Calculated properties

DFT-r2SCAN predicts that the neutral Ni vacancy (site 3 of 3) in CoPt3Ni2 in C2/m, no. 12 (cell size N_atoms = 36) (remark: doubtful) has a total magnetization of the cell of 29.4 Bohr magnetons.
DFT-r2SCAN gives HgNO3I in Pnma, no. 62 a m_e* of 0.63 m_e.
optB88-vdW predicts that a (100)-oriented Li3NbO4 surface in I4/mmm, no. 139 (10.2 Å slab) (remark: doubtful: it includes the strain energy of another functional's geometry) has an E_surf of 0.8 J/m².
r2SCAN+rVV10 predicts that Ga substituting for Sn in Ca2SnO4 in Pbam, no. 55 (substitution level 1/8) has a substitution energy of 2.4 eV.
DFT-HSE06 gives Se substituting for W in monoclinic MgWO4 (substitution level 1/8) a computed max. energy gap near E_F of 4.382 eV and a computed highest occupied to lowest unoccupied eigenvalue gap of 4.382 eV. When undoped MgWO4 (wolframite, monoclinic, P2/c) is measured, the band gap is 4.06 eV.
DFT-PBEsol predicts that a (11-20)-oriented YCuSi surface in P-6m2, no. 187 (12.2 Å slab) has an E_vac − E_F of 3.9 eV.
DFT-HSE06 gives the (100) surface of Fe3Ni2 in Pmna (8.0 Å film) (remark: doubtful: it includes the strain energy of another functional's geometry) an E_surf of 2.0 J/m².
DFT-HSE06 gives a neutral S vacancy (next to 1 Cu, 2 In and 1 Sn) in AgCuIn2Sn2S8 in Imm2 (28-atom cell) a computed max. energy gap near E_F of 0.219 eV and a computed highest occupied to lowest unoccupied eigenvalue gap of 0.219 eV.
DFT-PBEsol gives the (11-20) surface of La2PtPd in R-3m (4.2 Å film) a near-Fermi-level density of states (DOS, window half-width ≈ 0.2 eV) of 0.941 states/eV per atom.
DFT-PBEsol gives neutral antisite Hf on the Ba sublattice (6-fold site) in Ba2HfS4 in P21/m, no. 11 (28-atom cell, chemical potentials of the pure elements) a formation energy of 4.0 eV.
DFT-PBEsol gives Zr substituting for Sc (8-fold site) in Sc5Te3 in P63/mcm (5% Zr) a near-Fermi-level density of states (DOS, window half-width ≈ 0.4 eV) of 0.841 states/eV per atom.
DFT-PBEsol gives Nb substituting for Sn in ZnSnSb2 in I-42d (1 in 8) (remark: doubtful: the moment doesn't fit the electron count, so bands are partly filled on this k-mesh) a computed highest occupied to lowest unoccupied eigenvalue gap of 0.000 eV.
DFT-HSE06 gives the (010) surface of Ag2Cu7Al3 in Imm2 (11.1 Å film) an E_vac − E_F of 4.4 eV.
DFT-PBEsol gives Cs2InBiI6 in R-3, no. 148 a computed max. energy gap near E_F of 0.756 eV and a computed highest occupied to lowest unoccupied eigenvalue gap of 0.756 eV.
DFT-HSE06 gives Cl substituting for Te in K2PtTe2 in C2/m, no. 12 (substitution level 1/14) (remark: doubtful: it includes the strain energy of another functional's geometry) a substitution energy of 0.4 eV.
r2SCAN-L predicts that a two-dimensional crystal of TaWMoSe6 in Cm, no. 8 (1L) (remark: doubtful: it includes the strain energy of another functional's geometry) has a formation energy per atom of -0.7 eV/atom.
r2SCAN0 predicts that Bi substituting for Sb in Cs2SnSb2 in C2/c, no. 15 (substitution level 1/12) has a computed max. energy gap near E_F of 2.027 eV and a computed highest occupied to lowest unoccupied eigenvalue gap of 2.027 eV.
SevenNet-0 (machine-learned potential) predicts that Rb substituting for Ba in BaSr2SnN in P2/m, no. 10 (substitution level 1/6) has a substitution energy of 1.7 eV.
r2SCAN-L gives ScHfP2 in I41/amd, no. 141 (remark: doubtful: it includes the strain energy of another functional's geometry) a formation energy per atom of -1.5 eV/atom.
DFT-PBEsol gives a (110)-oriented Cd2OTe surface in I-42d, no. 122 (8.2 Å slab) an E_surf of 0.4 J/m².
DFT-r2SCAN gives the (100) surface of Cs2RbNbOF5 in I4mm (9.9 Å film) (remark: doubtful: the average over energy may be far from the value at the Fermi level itself, and can even change the other way) a near-Fermi-level density of states (DOS, window half-width ≈ 0.2 eV) of 0.600 states/eV per atom.
r2SCAN+rVV10 predicts that Bi substituting for Zn in hexagonal ZnTe in P63mc, no. 186 (substitution level 1/18) has a total magnetization of the cell of 1 Bohr magnetons and a largest atomic spin magnetic moment of 0.303 Bohr magnetons.
DFT-HSE06 predicts that BaSrTiMnSe6 in P3m1, no. 156 has a near-Fermi-level density of states (DOS, window half-width ≈ 0.4 eV) of 0.216 states/eV per atom, a spin polarization near E_F of 49.17 % and a largest atomic spin magnetic moment of 3.547 Bohr magnetons.
DFT-r2SCAN gives the neutral As vacancy in Al3AsSb2 in I-4m2, no. 119 (cell size N_atoms = 54) an average outward breathing displacement of the defect's nearest neighbours of -0.131 Å and a largest host-atom relaxation distance of 0.200 Å.